DFT results

honeycomb layered Na₃SbCo₂O₆, (010) face, thickness t = 4.5 Å by HISS (remark: doubtful: the result may owe much to the strain of another method's geometry) → EA 1.79 eV
CsRbAuP in Ama2, #40, (010) face, thickness t = 19.0 Å by hybrid DFT (HSE06) → EA 1.88 eV
MgCdZnS₃ in P6₃mc, #186, (101̄0) face, thickness t = 3.4 Å by hybrid DFT (HSE06) → EA 3.26 eV
SrYAuSe₃, (010)-cut slab, thickness t ≈ 8 Å (ordered-cell indices), Te substitution at the outermost Se sites by GAM → EA 3.79 eV
CaTl₂Br₄ in C2/m, #12, (100) face, thickness t = 18.3 Å by r²SCAN+SOC → EA 2.85 eV
LuYO₄, (010)-cut slab, thickness t ≈ 7 Å (ordered-cell indices), Dy substitution at the outermost Lu sites by hybrid DFT (HSE06) → EA 1.12 eV
CaMgSb₂, (100)-cut slab, ~9 Å thick ({100} of the parent tetragonal lattice), outermost Mg replaced by Cd by DFT (r2SCAN) → EA 3.87 eV
CaAg2S2 in P-3m1, (11-20) surface, 10.3 Å film by DFT (r2SCAN) → EA 3.56 eV
RbKSe₅ in Cm, #8, (010) face, thickness t = 12.6 Å by HLE16 (remark: doubtful: the cells may differ in a second way, such as a distortion that only some of them made, so their differences needn't come from the stated change) → EA 4.44 eV
Tl₂SeBr₆ in I4/m, #87, (101) face, thickness t = 11.8 Å by DFT (r2SCAN) → EA 4.81 eV
germanium(II) sulfide in R3m, #160, (112̄0) face, thickness t = 7.5 Å by DFT (LDA) → EA 4.15 eV; vs experimental value: GeS (Pnma): electron affinity = 4.11 eV (photoemission ionisation energy minus band gap)
Ga₂Al₃P₄As in Imm2, #44, (010) face, thickness t = 5.8 Å by hybrid DFT (HSE06) → EA 4.88 eV